Yb2CdSe4 (Fd-3m): theory against experiment

Density. Calculations give 6.64 g/cm³ with r2SCAN+rVV10. In the lab it is 6.6 g/cm³ (spinel) and 6.71 g/cm³ (spinel, X-ray density).

Volume. Calculations give 27.65 Å³/atom with r2SCAN+rVV10. In the lab it is 27.36 Å³/atom (diffraction).